First-principles data

Task: estimate the r²SCAN result for NiAs-type VS (space group P63/mmc).
Answer: average volume per atom 13.2 Å3/atom
Experiment gives it a volume of 14.21 Å³/atom (diffraction).

Task: estimate the r²SCAN result for HfAg₇Au (space group Imm2).
Answer: average volume per atom 17.8 Å3/atom

Q: What does HSE06 give for Tl₂PtBr₄ (space group P4/mmm)?
A: The average volume per atom is 36.2 Å3/atom.

Q: What does r2SCAN+rVV10 give for BaFeO6I (space group P312) (remark: not the ground state)?
A: The average volume per atom is 15.0 Å3/atom.

Task: estimate the PET-MAD-S 1.6+D3(BJ) (machine-learned potential) result for CdHgV₂O₆ (space group P1).
Answer: average volume per atom 14.8 Å3/atom

Q: What does MACE-MPA-0 (machine-learned potential) give for Mn₂Ga₂AlIn (space group Amm2)?
A: The average volume per atom is 17.7 Å3/atom.

Task: estimate the PBEsol result for Cu₂HgSnS₄ (space group Pmn2₁).
Answer: average volume per atom 20.8 Å3/atom

Q: What does PBEsol give for Mn₂Fe₄CoPd₅ (space group Pmm2) (remark: not the ground state)?
A: The average volume per atom is 13.2 Å3/atom.

Task: estimate the PET-OMat-S (machine-learned potential) result for Y₂SnC (space group R3̄m).
Answer: average volume per atom 22.6 Å3/atom

Task: estimate the r²SCAN result for Pd5Ag3 (space group Fmmm).
Answer: average volume per atom 15.7 Å3/atom

Q: What does r²SCAN give for MnPdS₂ (space group R3̄m)?
A: The average volume per atom is 17.7 Å3/atom.

Task: estimate the r²SCAN result for Cu4In4Se7S (space group Imm2).
Answer: average volume per atom 24.1 Å3/atom